Computed values

* La2GeBr2 (space group R-3m): vdW-DF-cx formation energy -1.5 eV per atom
* ε-NiIn (space group P6/mmm): r²SCAN shear modulus 58.5 GPa, Young's modulus 150 GPa
* KMnCrCl6 (space group Pc): GGA-PBE density 2.67 g/cm³, energy above competing phases 88 meV/atom, cohesive energy 3.21 eV/atom
* ThRuIrAs2 (space group P4/nmm): r²SCAN magnetic moment 0.0 μB per atom
* K2MgCoF6 (space group Fm-3m): r2SCAN+U volume 13 Å³ per atom
* HfSnSeS2 (space group Pnma): r2SCAN+rVV10 density 5.95 g/cm³, energy above competing phases 19 meV/atom, cohesive energy 5.06 eV/atom
* U9B2N9 (space group Cmmm): r²SCAN volume that the moments add 4.17 %, magnetic deformation 1.74 %
* pseudobrookite Fe2TiO5, double counting: following, kelvin: 600: PBEsol+DMFT at 600 K, paramagnetic paramagnet's largest lasting local moment along one axis by DMFT 4.7 μB, largest instantaneous local moment along one axis by DMFT 4.73 μB
* hexagonal Cs2NaFeF6 (space group R-3m): r²SCAN density 4.44 g/cm³, energy above competing phases -34 meV/atom, cohesive energy 4.18 eV/atom
* Na2ZnSiTe4 (space group I-4): HSEsol magnetic moment 0.0 μB per atom
* Ta5GaB2 (space group I4/mcm): GGA-PBE magnetic moment 0.0 μB per atom
* LiCr3TeO8 (space group R3m): r2SCAN+U (remark: the magnetic order is undecided) magnetic moment 0.2 μB per atom
* Er2Ir5B2 (space group R-3m): GGA-PBE density 16.18 g/cm³, energy above competing phases -20 meV/atom, states at Fermi level 0.37 per eV per atom
* TlCaSiF7 (space group Cmcm): r²SCAN density 4.08 g/cm³, energy above competing phases 172 meV/atom, cohesive energy 4.76 eV/atom
* VF4 (space group Fdd2): r2SCAN+U+rVV10 formation energy -2.9 eV per atom; vs lab value: VF4 (P21/c): formation enthalpy = -335.4 kcal/mol, or -2.909 eV/atom (298 K)
* In5S5Cl (space group P2_1/m): r2SCAN+rVV10 volume 24 Å³ per atom; vs lab value: volume = 23.65 Å³/atom (diffraction)
* SrMnFe4O8 (space group P-31m): r2SCAN+U largest atomic moment 4.21 μB
* Eu2O2Se (space group P-3m1): the free ion's multiplets free f ion's effective moment at 300 K 3.1 μB
* NiBe5B (space group P4/mmm): r²SCAN bulk modulus 155 GPa
* KIr4As3 (space group P4/mmm), no spin: r²SCAN density 11.18 g/cm³, cohesive energy 5.04 eV/atom, states at Fermi level 0.547 per eV per atom
* SrZnO2 (space group I-42d): GGA-PBE computed band gap 1.9 eV; vs lab value: SrZnO2 (Pnma): band gap = 3.95 eV (nanostructure, optical absorption edge)
* Al(CO3)F (space group P-6): r²SCAN density 2.36 g/cm³, energy above competing phases 28 meV/atom, cohesive energy 5.87 eV/atom
* Sr2MgH6 (space group Fm-3m): r2SCANh volume 13 Å³ per atom
* half-Heusler HfCoBi: r²SCAN density 12.74 g/cm³, energy above competing phases -47 meV/atom, cohesive energy 4.78 eV/atom
* NiH2 (space group I4_1/amd): r²SCAN density 4.90 g/cm³, cohesive energy 3.03 eV/atom, states at Fermi level 0.368 per eV per atom
* Cs2PdS2 (space group Immm): HSE computed band gap 2.2 eV
* HfMnPt2 (space group I4/mmm): r²SCAN density 15.91 g/cm³, energy above competing phases 53 meV/atom, cohesive energy 6.18 eV/atom, states at Fermi level 0.26 per eV per atom
* Fe5Ti3O12 (space group P1): r2SCAN+U density 4.87 g/cm³, energy above competing phases 17 meV/atom
* LiAcZrO4 (space group P4/nmm): HSE computed least direct gap 4.95 eV
* Ga2GeO5 (space group Pnnm): r2SCAN+rVV10 computed least direct gap 3.26 eV
* PdP2 (space group Pnma): r²SCAN density 5.48 g/cm³, energy above competing phases 67 meV/atom, cohesive energy 4.05 eV/atom, states at Fermi level 0.17 per eV per atom; vs lab value: PdP2 (NiP2 type, C2/c): density = 5.631 g/cm³ (calculated from the unit cell)
* NiO (space group P6_3/mmc): HSE computed least direct gap 4.50 eV, density 6.76 g/cm³; vs lab value: NiO (R-3m): band gap = 3.5 eV (4 K, optical reflectivity); NiO (cubic, Fm-3m): density = 6.67 g/cm³ (298 K)